Task: estimate the r2SCAN result for Sc5SeS5 (space group C2/m, monoclinic).
Answer: net magnetization 0.00 μB per atom

Task: estimate the r2SCAN result for the (001) surface of Ca3Cu3Ga8 (space group Immm, orthorhombic).
Answer: E_surf 1.00 J/m2

Task: estimate the r²SCAN+rVV10 result for RbCrF6 (space group R-3, rhombohedral).
Answer: compression modulus 24 GPa

Task: estimate the r2SCAN result for lithium niobite (LiNbO2).
Answer: density ρ 5.75 g/cm3 and E_coh per atom 6.02 eV atom⁻¹

Task: estimate the HSE06 result for AgCuHgSiS4 (space group I-4).
Answer: calculated E_g^dir 1.46 eV and calculated E_g (with SOC) 1.45 eV

Q: What does HSE06 with spin-orbit coupling give for Hg2CdTe3 (space group Cc, monoclinic)?
A: The calculated E_gap is 0.17 eV.

Q: What does r2SCAN give for Pa4Al3 (space group P6/mmm, hexagonal)?
A: The ΔH_f is -0.20 eV atom⁻¹.

Q: What does a hydrogen-like model (on r²SCAN's band mass) give for a Si_Mg center in Mg3ZnO4 (space group Pm-3m, cubic) (remark: a hydrogen-like estimate)?
A: The E_C − E_D (HSE06) is 0.03 eV and the depth of the deepest CTL from the closest band edge (HSE06 hybrid functional) is 0.11 eV.

Task: estimate the r2SCAN result for SrV2O5 (space group Pmmn, orthorhombic).
Answer: density ρ 4.21 g/cm3, energy relative to the most stable decomposition products 5 meV/atom and E_coh per atom 6.08 eV atom⁻¹

Task: estimate the r²SCAN+rVV10 result for Ba3Ag4Sn4 (space group Immm, orthorhombic).
Answer: net magnetization 0.00 μB per atom

Task: estimate the r2SCAN result for thallium iridate (space group Fd-3m, cubic).
Answer: site magnetic moment (max.) 0.45 μ_B, J_s 0.17 T, abs(P(E_F)) 97 % and FM stabilisation energy against the most favourable competing order 8 meV per magnetic atom

Q: What does RPBE give for the (101) surface of CaIrZn3 (space group Pnma, orthorhombic) (slab: large)?
A: The RPBE-calculated chlorine adsorption energy ΔE_Cl* is -2.48 eV, the DFT-RPBE OH adsorption energy is -1.63 eV and the RPBE adsorption energy of Cl relative to that of OH is -0.859 eV.

In the lab, AgGaO2 (Pna21) shows a band gap of 2.2 eV (powder).
Task: estimate the HSE06 result for AgGaO2 (space group Pna21).
Answer: calculated E_g^dir 1.90 eV, density ρ 6.30 g/cm3 and energy relative to the most stable decomposition products 43 meV/atom

Q: What does r2SCAN give for AlSiSe3 (space group P-31m, trigonal)?
A: The shear modulus is 16 GPa and the Young modulus is 41 GPa.

Task: estimate the r²SCAN+rVV10 result for Mg3HgTe4 (space group R3m, rhombohedral).
Answer: atomic volume 33.7 Å³ per atom

Task: estimate the r2SCAN result for NaGe3P3 (space group Pmc21).
Answer: shear modulus 20 GPa and Young modulus 50 GPa

Task: estimate the r²SCANh result for BiSc24In7S48 (space group R3, rhombohedral).
Answer: calculated E_gap 2.21 eV

Q: What does r2SCAN give for GdSc2N3 (space group P-3m1, trigonal)?
A: The ΔH_f is -1.97 eV atom⁻¹.

Task: estimate the r²SCANh result for LaSc17Ir6O36 (space group P1, triclinic).
Answer: calculated E_gap 3.44 eV

Task: estimate the r2SCAN result for the (11-1) surface of Tl8HfTi7W8O40F8 (space group Cm, monoclinic) (remark: perhaps lowered by a distortion).
Answer: E_surf 1.01 J/m2

Task: estimate the r2SCAN result for the (112) surface of tetragonal NbRu.
Answer: workfunction 3.90 eV

Task: estimate the vdW-DF3-opt2 result for ZrGeTe4 (space group Cmc21, orthorhombic).
Answer: ΔH_f -0.52 eV atom⁻¹

Q: What does RPBE give for the (001) surface of KCu3Sb2 (space group C2/m, monoclinic) (remark: relaxed again to a volume 9% larger than its try's)?
A: The RPBE-calculated hydrogen adsorption energy ΔE_H* is 0.12 eV, the RPBE-calculated sulfur adsorption energy ΔE_S* is -0.53 eV and the hydrogen adsorption energy minus sulfur adsorption energy calculated with the RPBE functional is 0.66 eV.

Q: What does HSE06 give for ErNbN2 (space group R-3m) (remark: 4f levels left out)?
A: The calculated E_gap is 0.00 eV.